compound; space group; case; functional; remark; result; observed
ordered In0.75Ga0.25Sb; I-42m, no. 121; -2% strain applied along the [110] axis; r²SCAN; -; computed E_gap 0.00 eV; -
bismuth oxytelluride; I4/mmm, no. 139; applied [100]–[001] shear of +3%; r²SCAN; -; "strain energy per atom 1.346 meV atom⁻¹; tangential stress 0.726 GPa"; -
NiPd4Co3; Pmm2, no. 25; +1% strain applied along the [010] axis; HSE12s; -; computed E_gap 0.00 eV; -
CrB-type niobium monoboride; -; +2% strain applied along the [100] axis; PET-OMAD-S (machine-learned potential); -; average volume per atom 11.4 Å³ per atom; unstrained NbB (Cmcm): volume = 11.39 Å³/atom (diffraction)
spinel GeFe2O4; -; biaxial ε∥ = -2%, (111) plane; r²SCAN; -; magnetic moment 1.14 Bohr magnetons per atom; -
vacancy-ordered double perovskite cesium hexabromotellurate; -; +0.75% strain applied along the [001] axis; HSE06; -; computed E_gap 2.81 eV; unstrained Cs2TeBr6 (Fm-3m): optical gap = 1.9 eV (powder, absorption edge)
Mg2HgSSe2; Cmc21; -; r²SCAN; -; effective mass of electrons 0.22 mₑ; -
Ga2Y6N; Fm-3m, no. 225; -; PBEsol; without LO-TO splitting; highest optical phonon frequency at Γ 439 1/cm; -
OsMn2Si; F-43m, no. 216; -; PBEsol; -; "calculated density 11.46 g/cm³; mean nearest-neighbour distance 2.490 Å; a 5.750 Å; Os-site bond length averaged over the 8 nearest neighbours 2.490 Å"; -
HgCaBaP2; P1, no. 1; P1 ordered phase, 64% dissimilar pairs; PBEsol; -; average volume per atom 26.2 Å³ per atom; -
BiAu; Cmmm, no. 65; lattice parameters set to AuIn values; rSCAN; -; "mean density of states in a window of roughly ±0.2 eV centred on EF 0.382 states/eV per atom; mean Fermi speed 12.19 10⁵ m/s"; -
Sb4SSeTe4; -; sheet, +2% uniaxial strain along a shortest lattice vector, other dimensions held; r²SCAN; -; effective mass of electrons 0.13 mₑ; -
MgNiGaO4; Imma; -; PBEsol; -; magnetic moment 0.14 Bohr magnetons per atom; -
MnNiSrGe2; I-4m2, no. 119; biaxial ε∥ = -1.5%, (110) plane; LDA; -; "mean density of states in a window of roughly ±0.2 eV centred on EF 0.870 states/eV per atom; degree of spin polarisation around EF -6.21 %; max. atomic spin moment ms 2.178 μB"; -
ordered Sn0.5Ge0.5; C2/m, no. 12; biaxial ε∥ = -3.6%, (010) plane; PBEsol; doubtful; mean Fermi speed 9.522 10⁵ m/s; -
stannous oxide; Pmn2_1, no. 31; -; r²SCAN+D3(BJ); doubtful: the differences between the cells may be largely numerical noise or rounding; effective mass of electrons 0.35 mₑ; -
Al2ZnPt2; P-3m1, no. 164; under 8 GPa; rVV10; -; average volume per atom 16.0 Å³ per atom; -
Mo2W3Ta3; Cmm2, no. 35; -; N12; -; mean density of states in a window of roughly ±0.2 eV centred on EF 0.628 states/eV per atom; -
scheelite SrWO4; I41/a; -; M05; -; computed E_gap 7.17 eV; -
Rh5Ag2; I4/mmm, no. 139; -; PET-OMat-S (machine-learned potential); -; heat of formation 0.08 eV per atom; -
ordered CsCaAs0.25P0.25Sb0.5; Aem2, no. 39; under 4.5 GPa; PET-OMAD-S (machine-learned potential); -; average volume per atom 32.5 Å³ per atom; -
BeCd6S7; R3; -; HSE06; -; effective mass of electrons 0.19 mₑ; -
Pt3Hf2Ca; P4/mmm, no. 123; -; r²SCAN; -; heat of formation -1.11 eV per atom; -
VW2S5Te; P3m1, no. 156; -; PBEsol+DMFT; -; "maximum PM-phase persistent d-shell moment 0.520 μB; maximum equal-time d-shell moment 1.828 μB; m*/m_band 1.492"; -
AlPtV; P6_3/mmc, no. 194; NM calculation; r²SCAN; -; "mean density of states in a window of roughly ±0.4 eV centred on EF 1.028 states/eV per atom; energy relative to the solution obtained from ferromagnetic initial spins 167.7 meV per V atom"; -
AlScCs2C4O12; P-1, no. 2; -; HSE06; -; heat of formation -2.12 eV per atom; -
Co2Li2TeO6; C2/m, no. 12; -; PBE+U; -; average volume per atom 10.9 Å³ per atom; -
zinc telluride; P6_422, no. 181; biaxial ε∥ = -2.4%, (11-20) plane; QSGW; -; computed E_gap 1.70 eV; unstrained ZnTe (F-43m): band gap = 2.39 eV (2 K)
LiMg3Ba4; P4/mmm, no. 123; -; HSE06; -; "elastic modulus C33 25.14 GPa; elastic modulus C44 12.60 GPa; VRH Poisson's ratio 0.207"; -
Ga2Al2N3As; P3m1, no. 156; -2.4% strain applied along the [0001] axis; HSE06; -; mean density of states in a window of roughly ±0.2 eV centred on EF 0.053 states/eV per atom; -
Y3Tl; Pm-3m; -; WC; -; "mean density of states in a window of roughly ±0.2 eV centred on EF 1.419 states/eV per atom; mean Fermi speed 2.422 10⁵ m/s"; -
Ga3MoZr4; I4/mcm, no. 140; under 4 GPa; HSE06; -; computed E_gap 0.00 eV; -